DFT results

When the (11-20) surface of Ga2CO in P3m1 (9.9 Å film) is calculated with WC (remark: doubtful), the DOS within ~0.2 eV of EF is 0.077 states/eV per atom.

We ran PBE on L12 Ag3In and found that its cell parameter a is 4.236 Å. Experiment gives Ag3In (Pm-3m) a = 4.144 Å (diffraction).

We ran PBEsol on an ilmenite-type lithium niobate(11-20) slab in R-3, #148 (7.8 Å thick) and found that its calculated bandgap is 3.72 eV. Experimentally, bulk LiNbO3 (trigonal, R3c) has a band gap of 4.2 eV (single crystal).

When a neutral N interstitial defect (N_i) in LiBC5 in Amm2, #38 (supercell of 28 atoms) is calculated with r²SCAN, the DOS within ~0.4 eV of EF is 0.100 states/eV per atom.

We ran PBEsol on a neutral Sr vacancy defect (VSr) in Sr2Pt5Cd5 in Amm2, #38 (supercell of 36 atoms) and found that its DOS within ~0.4 eV of EF is 0.391 states/eV per atom.

We ran HSE06 on a neutral Sn vacancy (site 2 of 2) in Sn3GeO8 in Immm (24-atom cell) (remark: doubtful) and found that its calculated maximum gap around the Fermi energy is 0.923 eV.

When Zn substituting for Na (next to 6 Li, 1 Se and 3 Te) in Na2Li2TeSe in R3m (12.5% Zn) is calculated with PBEsol, the cell parameter a is 4.690 Å, the lattice constant c is 23.10 Å, the avg. dopant–NN distance (10 neighbors) is 3.117 Å and the change in cell volume per atom is -1.094 %.

We ran PBEsol on a Nb2AsP(010) slab in Pc, #7 (14.3 Å thick) and found that its VBM depth below vacuum is 4.09 eV.

We ran PET-MAD-S 1.6 (machine-learned potential) on B2NP in R3m, #160 (remark: without LO-TO splitting) and found that its highest Γ-point phonon frequency is 1010 1/cm.

We ran PBEsol on a nanosheet of tantalum diselenide (TaSe2) (remark: doubtful) and found that its DOS within ~0.4 eV of EF is 0.643 states/eV per atom.

When a Cl-for-S substitution (ClS) (site 1 of 6) in HgZnS2 in P3m1, #156 (1/18 substitution) is calculated with r2SCAN+rVV10, the calculated maximum gap around the Fermi energy is 0.510 eV and the calculated gap between the highest occupied and lowest unoccupied levels is 0.000 eV.

We ran r²SCAN on LaPt3Si in Pm, #6 and found that its DOS within ~0.4 eV of EF is 0.480 states/eV per atom.

We ran LDA on a P-for-Se substitution (PSe) in Ga2TeSe in R3m, #160 (1 in every 7, with -0.5% equibiaxial strain parallel to (0001) in the ordered crystal's frame) and found that its calculated gap between the highest occupied and lowest unoccupied levels is 0.000 eV.

When a neutral Si vacancy (site 2 of 2) in HfZrSi2O8 in I-4m2 (36-atom cell, from the pure elements) is calculated with PBE, the ΔEf is 14.68 eV.

We ran PBEsol on a bismuth-I(11-20) slab (11.3 Å thick) and found that its work function is 4.28 eV. When Bi (R-3m) is measured, the work function is 4.22 eV (relatively uncertain value, photoemission).

We ran r²SCAN on a Ga5AlN6(10-10) slab in P31m, #157 (14.3 Å thick) and found that its specific surface energy is 1.98 J m⁻².

We ran PBE+D3 on a Ga3N2As(100) slab in I-4m2, #119 (5.3 Å thick) (remark: doubtful: it includes the strain energy of another functional's geometry) and found that its specific surface energy is 1.11 J m⁻².

When a neutral native Sn interstitial (Sn_i) in PbSnO2 in P4/nmm, #129 (supercell of 32 atoms) is calculated with PBE+D3(BJ), the maximum atomic displacement in the host lattice is 2.312 Å.

We ran PBE on a neutral Cu vacancy in NiCu2Zn in P4/mmm (32-atom cell) and found that its average nearest-neighbor outward relaxation at the defect site is -0.028 Å and its maximum atomic displacement in the host lattice is 0.073 Å.

When a nanosheet of Bi3SbS6 is calculated with PBE (remark: doubtful), the electron affinity is 4.34 eV.

When a TiVO4(100) slab in Cmmm, #65 (12.9 Å thick) is calculated with PBE (remark: doubtful: it includes the strain energy of another functional's geometry), the specific surface energy is 0.25 J m⁻².

When a N-for-C substitution (NC) (next to 4 Ti and 2 W) in Ti3WC2 in Ima2, #46 (1/8 substitution) is calculated with r²SCAN, the cell parameter a is 6.207 Å, the unit cell dimension b is 7.874 Å, the lattice constant c is 6.225 Å, the avg. dopant–NN distance (6 neighbors) is 2.095 Å and the change in cell volume per atom is -0.776 %.

When HfWN2 in P-6m2, #187 is calculated with SevenNet-l3i5 (machine-learned potential) (remark: doubtful: it relaxed to a cell whose proportions differ from the given one's by over 8%), the shear modulus (VRH average) is 80.12 GPa, the Young's modulus (Voigt–Reuss–Hill average) is 223.8 GPa, the stiffness matrix element C11 is 416.5 GPa, the stiffness matrix element C12 is 285.0 GPa, the stiffness matrix element C13 is 353.4 GPa and the stiffness matrix element C33 is 529.8 GPa.

We ran PBE on a neutral Ti vacancy defect (VTi) in TiPdGe in P31m, #157 (27 atoms per supercell, pure elements as reference) (remark: doubtful: it includes the strain energy of another functional's geometry) and found that its ΔEf is 2.04 eV.

When a hexagonal close-packed aluminum(0001) slab (11.7 Å thick) is calculated with PET-MAD-S 1.6 (machine-learned potential), the specific surface energy is 0.92 J m⁻². In experiments on Al (Fm-3m), the mean surface energy is 1.1 J/m² (300 K, approximate).

When the (11-20) surface plane of zinc germanium nitride (ZnGeN2) in R3m, #160 (9.7 Å thick) is calculated with vdW-DF2, the calculated smallest valence-to-conduction band gap at the same k-point is 0.293 eV. In experiments on bulk ZnGeN2 (Pna21), the band gap is 3.2 eV.

We ran PBEsol on CoNiSi in Pnma, #62 and found that its volume per atom is 10.4 Å^3/atom.

When a neutral Ge vacancy defect (VGe) in GeSi2N4 in Imma, #74 (supercell of 56 atoms) is calculated with HSE06 (remark: doubtful), the calculated gap between the highest occupied and lowest unoccupied levels is 0.838 eV.

When a neutral Ge vacancy defect (VGe) (site 4 of 4) in Sn3Si5C4Ge4 in P3m1, #156 (supercell of 48 atoms) is calculated with r²SCAN (remark: doubtful: the cells may differ in a second way, such as a distortion that only some of them made, so their differences needn't come from the stated change), the DOS within ~0.4 eV of EF is 0.108 states/eV per atom.

We ran PBEsol on a Cu-for-Mg substitution (CuMg) in MgCdSSe in P3m1, #156 (1/9 substitution) (remark: doubtful) and found that its energy of substitution is 3.05 eV.

When TaNb3As2Sb2 in Pmm2, #25 is calculated with PET-OMat-S (machine-learned potential), the heat of formation is -0.32 eV/atom.

We ran LDA on an O-for-N substitution (ON) (site 2 of 4) in BaCa3Zn2N4 in Amm2, #38 (1/12 substitution) (remark: doubtful: it includes the strain energy of another functional's geometry) and found that its energy of substitution is -2.77 eV.